Task: estimate the r2SCAN+D4 result for A15 Nb3Sn (Pm-3n, no. 223).
Answer: atomic volume 18.5 Å³ per atom
In experiments on it, the volume is 18.64 Å³/atom (diffraction).